First-principles data

According to r²SCAN+rVV10, PuF5 (I4/m) has a theoretical least direct gap of 1.50 eV and a theoretical band gap with spin-orbit coupling of 1.50 eV.
Experiment gives NaV2O5 (Pmmn) an optical gap of 0.9 eV (single crystal, 300 K, ellipsometry). According to HSE06, NaV2O5 (Pmn21) has a theoretical least direct gap of 2.21 eV.
When YBiO3 (defective fluorite-type cubic, Fm-3m) is measured, the smallest direct gap is 3.6 eV (film, spectroscopic ellipsometry and optical transmission). At the HSE06 level, YBiO3 (Pnma) shows a theoretical least direct gap of 3.94 eV, a theoretical band gap with spin-orbit coupling of 3.56 eV and a theoretical least direct gap with spin-orbit coupling of 3.56 eV.
According to HSE06, Na6MnBr6Cl2 (Fm-3m) has a theoretical least direct gap of 4.91 eV.
At the HSE06 level, C18H20Ag2N8 (P-1) shows a theoretical least direct gap of 3.75 eV and a theoretical band gap with spin-orbit coupling of 3.74 eV.
According to HSE06, O6PdSc3 (R-3) has a theoretical least direct gap of 2.49 eV.
At the HSE06 level, C7H14Ag2N4S2 (P-1) shows a theoretical least direct gap of 4.43 eV and a theoretical band gap with spin-orbit coupling of 4.23 eV.
At the HSE06 level, Li7Ba2CuN4 (Imm2) shows a theoretical least direct gap of 1.40 eV and a theoretical band gap with spin-orbit coupling of 1.33 eV.
According to HSE06, Bi2Na3Te6U (C2/m) has a theoretical least direct gap of 1.66 eV.
At the HSE06 level, As2Sr (P21/c) shows a theoretical least direct gap of 1.40 eV and a theoretical band gap with spin-orbit coupling of 1.07 eV.
At the HSE06 level, gallium vanadate (GaVO4) (Pnc2) shows a theoretical least direct gap of 3.49 eV and a theoretical band gap with spin-orbit coupling of 3.41 eV.
At the HSE06 level, K2MoO8PYb (Ibca) shows a theoretical least direct gap of 4.78 eV.